First-principles data

At the GW (G₀W₀@HSE06) level, yttrium monoaluminate (space group No. 26) shows a calculated smallest direct gap of 6.916 eV.
At the optB88-vdW level, Li1 Nb1 S3 (space group No. 38) (remark: doubtful: it includes the strain energy of another functional's geometry) shows a formation energy of -0.97 eV per atom.
According to HSE, ordered ZnS0.5Se0.5 (space group No. 156) has a calculated band gap of 2.68 eV.
According to SevenNet-l3i5 (machine-learned potential), Ag2 Au3 (space group No. 12) (-1.2% isotropic strain within the (001) plane) has an energy relative to the unstrained cell of 1.331 meV/atom and a mean in-plane stress, positive in tension of -0.996 GPa.
According to SCAN+rVV10, As1 Rh1 Ti1 (space group No. 216) (uniaxial strain ε = +1% along [111]) has an energy relative to the unstrained cell of 0.723 meV/atom and a uniaxial stress, positive in tension of 1.784 GPa.
As measured, BAs (F-43m) has a volume of 13.63 Å³/atom (diffraction). At the GGA-PBEsol level, cubic boron monoarsenide (space group No. 216) shows a volume of 13.6 Å³ per atom.
At the MS-PBEl level, O7 Si2 Sn1 Ti1 (space group No. 5) shows a formation energy of -2.45 eV per atom.
At the GGA-PBEsol level, Cs3 La3 S1 Te5 (space group No. 8) shows a formation energy of -1.52 eV per atom.